Formula	Symmetry	Case	Functional	Remark	Result	lab value
PbCaFeTaO6	F-43m	at 12 GPa	LAK	-	D(E) averaged from about 0.2 eV below to about 0.2 eV above EF 0.513 states/eV per atom; spin polarization around the Fermi energy -36.62 %; max. atomic spin moment ms 2.266 Bohr magnetons	-
HgBr	Fm-3m	-	LDA	-	D(E) averaged from about 0.2 eV below to about 0.2 eV above EF 0.528 states/eV per atom; mean Fermi speed 6.958 10⁵ m/s; total-energy difference E − E_I4/mmm 245.5 meV per atom	-
Co1 Fe3	P4/mmm	(001) plane strained biaxially by -0.75%	GGA-PBE	-	D(E) averaged from about 0.2 eV below to about 0.2 eV above EF 0.643 states/eV per atom; mean Fermi speed 3.227 10⁵ m/s; spin polarization around the Fermi energy 8.15 %; max. atomic spin moment ms 2.578 Bohr magnetons	-
β-nickel monoaluminide	-	-	GGA-PBE	-	D(E) averaged from about 0.2 eV below to about 0.2 eV above EF 0.425 states/eV per atom; mean Fermi speed 7.260 10⁵ m/s; GH 71.82 GPa; modulus of elasticity (Hill average) 187.3 GPa; C11 204.8 GPa; C12 136.5 GPa	shear modulus 76 GPa, Young's modulus 206 GPa (B2), C11 204.6 GPa (single crystal), C12 135.4 GPa (single crystal)
Cu1 Ni4 Pd1 Sn2	R-3m	-	PW91	-	D(E) averaged from about 0.2 eV below to about 0.2 eV above EF 0.616 states/eV per atom	-
Al1 Ni3 Zn2	P4/mmm	-	r²SCAN	-	D(E) averaged from about 0.2 eV below to about 0.2 eV above EF 0.454 states/eV per atom	-
CoNi2Cu2	R3m	-1% biaxial strain in the (0001) plane	GGA-PBE	-	D(E) averaged from about 0.2 eV below to about 0.2 eV above EF 0.925 states/eV per atom; spin polarization around the Fermi energy -52.96 %; max. atomic spin moment ms 1.595 Bohr magnetons	-
F6 K2 Li1 Mn1	Fm-3m	-	r²SCAN+rVV10	-	D(E) averaged from about 0.2 eV below to about 0.2 eV above EF 0.445 states/eV per atom; spin polarization around the Fermi energy 100 %; max. atomic spin moment ms 3.743 Bohr magnetons	-
Mo1 Re1 Se4	P-6m2	-	LDA	-	D(E) averaged from about 0.2 eV below to about 0.2 eV above EF 0.561 states/eV per atom	-
Nb3W2Mo2	Fmm2	+2.25% biaxial strain in the (001) plane, other dimensions held	r²SCAN	-	D(E) averaged from about 0.2 eV below to about 0.2 eV above EF 0.695 states/eV per atom; strain energy Es 25.53 meV per atom; avg. in-plane stress (+ = tension) 10.76 GPa	-
HfZrTiS6	P3m1	-	r²SCAN	-	D(E) averaged from about 0.2 eV below to about 0.2 eV above EF 0.280 states/eV per atom	-
Se4 Ta1 W1	-	freestanding sheet, uniaxially strained by +4.8% along a shortest lattice vector, transverse dimensions unchanged	GGA-PBE	-	D(E) averaged from about 0.2 eV below to about 0.2 eV above EF 0.474 states/eV per atom; strain energy Es 22.51 meV per atom; uniaxial stress (tension positive) 4.348 N/m	-
Ge1 Si3 Ti4	R3	-	LDA	-	D(E) averaged from about 0.2 eV below to about 0.2 eV above EF 0.716 states/eV per atom	-
Ni4GeSi3	R3	-1.2% biaxial strain in the (0001) plane	LDA	-	D(E) averaged from about 0.2 eV below to about 0.2 eV above EF 0.365 states/eV per atom	-
Ca1 H6 Hf1	R-3m	-	r²SCAN	-	D(E) averaged from about 0.2 eV below to about 0.2 eV above EF 0.053 states/eV per atom	-
trigonal dititanium carbide	R-3m	-	GGA-PBE	-	D(E) averaged from about 0.2 eV below to about 0.2 eV above EF 0.641 states/eV per atom; mean Fermi speed 2.871 10⁵ m/s	-
titanium arsenide (TiAs)	P63/mmc	[1-100] axis strained uniaxially by -1%	GGA-PBEsol	-	D(E) averaged from about 0.2 eV below to about 0.2 eV above EF 0.457 states/eV per atom	-
chromium nitride (CrN)	P-6m2	-	rev-vdW-DF2	-	D(E) averaged from about 0.2 eV below to about 0.2 eV above EF 0.696 states/eV per atom; mean Fermi speed 3.308 10⁵ m/s	-
Zr2S2SeTe	-	sheet	GGA-PBE	doubtful	D(E) averaged from about 0.2 eV below to about 0.2 eV above EF 0.091 states/eV per atom	-
Ni2Si	I4/mmm	on the lattice of Pt2Si	LDA	-	D(E) averaged from about 0.2 eV below to about 0.2 eV above EF 0.637 states/eV per atom; mean Fermi speed 4.858 10⁵ m/s; max. atomic spin moment ms 0.000 Bohr magnetons	-
Ge1 Hf1 Rh1	P-62m	at 2 GPa	GGA-PBEsol	-	D(E) averaged from about 0.2 eV below to about 0.2 eV above EF 0.660 states/eV per atom	-
Ag4 Cu1 Ni1 Sn2	Pm	(010) plane strained biaxially by -3.6%	GGA-PBE	-	D(E) averaged from about 0.2 eV below to about 0.2 eV above EF 0.383 states/eV per atom	-
Au2 Mo1 O6 Ti1	P4/mmm	-	PBEsol+U	doubtful	D(E) averaged from about 0.2 eV below to about 0.2 eV above EF 0.222 states/eV per atom	-
Mn1 O1 Te1 Zn1	P3m1	(0001) plane strained biaxially by +2%	r²SCAN	-	D(E) averaged from about 0.2 eV below to about 0.2 eV above EF 0.036 states/eV per atom; spin polarization around the Fermi energy 61.62 %; max. atomic spin moment ms 4.538 Bohr magnetons	-
ZrMoPI	Pmm2	-	PBE+D3(BJ)	-	D(E) averaged from about 0.2 eV below to about 0.2 eV above EF 0.536 states/eV per atom; mean Fermi speed 3.015 10⁵ m/s	-
Cu2 Ga2 S1 Se3	P3m1	-	PBE+D3(BJ)	doubtful	D(E) averaged from about 0.2 eV below to about 0.2 eV above EF 0.251 states/eV per atom	-
Bi1 Pd1	P63/mmc	-	GGA-PBE	-	D(E) averaged from about 0.2 eV below to about 0.2 eV above EF 0.489 states/eV per atom; mean Fermi speed 8.255 10⁵ m/s; ħω_p (directional average) 6.757 eV; bare in-plane plasma frequency ωp,ab 6.966 eV; unscreened plasma frequency along c 6.317 eV; bulk resistivity × MFP, directional mean 10.43 10⁻¹⁶ Ω m²	-
Se4 Sn1 W1	P3m1	-	optB88-vdW	-	D(E) averaged from about 0.2 eV below to about 0.2 eV above EF 0.312 states/eV per atom	-
PbI4	P-43m	-	LDA (VWN)	-	D(E) averaged from about 0.2 eV below to about 0.2 eV above EF 0.936 states/eV per atom	-
Co3 Mn1	Pm-3m	fixed MnZn3 cell	LDA (VWN)	-	D(E) averaged from about 0.2 eV below to about 0.2 eV above EF 1.847 states/eV per atom; mean Fermi speed 2.144 10⁵ m/s; spin polarization around the Fermi energy -45.42 %; max. atomic spin moment ms 3.076 Bohr magnetons	unstrained Co0.75Mn0.25 (alloy, Fm-3m): ordered moment 0.6 μB (for Co, average moment)
fcc copper	-	-	GGA-PBE	-	D(E) averaged from about 0.2 eV below to about 0.2 eV above EF 0.304 states/eV per atom; mean Fermi speed 10.91 10⁵ m/s	-
Cd2 Se1 Te1	P4/mmm	-	rev-vdW-DF2	-	D(E) averaged from about 0.2 eV below to about 0.2 eV above EF 0.337 states/eV per atom; mean Fermi speed 4.625 10⁵ m/s; GH 25.09 GPa; modulus of elasticity (Hill average) 65.58 GPa; C11 88.49 GPa; C12 49.62 GPa	-